Computed values

## δ-hafnium(III) nitride, +1% biaxial strain in the (111) plane
PBEsol results
calculated band gap: 0.0 eV
lab value: unstrained HfN (Fm-3m): band gap 0 eV (a metal, no gap)

## CuInAl$_3$GaO$_8$ in R3m, no. 160
M06 results
calculated band gap: 2.2 eV

## Co$_4$Ni$_2$Pt$_3$ in C2/m, no. 12
HSE06 results
calculated band gap: 0.0 eV

## Be2SSe in P-4m2
PBEsol0 results
calculated band gap: 4.0 eV

## Sc$_4$Y$_3$N$_7$ in Immm, no. 71
PBEsol results
calculated band gap: 0.0 eV

## Mg$_2$PAs$_3$ in Cmc2$_1$, no. 36
r2SCANh results
calculated band gap: 1.4 eV

## K$_2$YBiSe$_3$S in Pm, no. 6
HSE06 results
calculated band gap: 2.6 eV

## VRu2 in Immm, on the lattice of VNi2
WC results
calculated band gap: 0.0 eV

## La3YTeSe3At4 in Cm
HSE06+D3(BJ) results
calculated band gap: 2.7 eV

## nickel metasilicate (NiSiO$_3$) in R-3, no. 148
DD-RSH-CAM results
calculated band gap: 7.7 eV

## Mg$_2$HgCd$_3$S$_3$Te$_3$ in P31m, no. 157
rMGGAC results
calculated band gap: 1.4 eV

## Al$_2$SSe$_2$ in Imm2, no. 44
r2SCAN+D3(BJ) results
calculated band gap: 2.7 eV

## BaZrSe$_2$ in P6$_3$/mmc, no. 194
HSE06 results
calculated band gap: 0.0 eV

## ScGa$_2$Al$_2$N$_5$ in R3m, no. 160, +1% biaxial strain in the (0001) plane
GW (G0W0@HSE06) results
calculated band gap: 4.1 eV

## Na$_2$NiZnO$_4$ in P2/m, no. 10, -2.4% uniaxial strain along [100]
HSE06 results
remark: doubtful
calculated band gap: 1.2 eV

## wurtzite ZnSe in P63mc, -1% biaxial strain in the (11-20) plane
HSE06 results
calculated band gap: 2.5 eV
lab value: unstrained ZnSe (wurtzite, P63mc): band gap 2.8 eV (300 K, direct)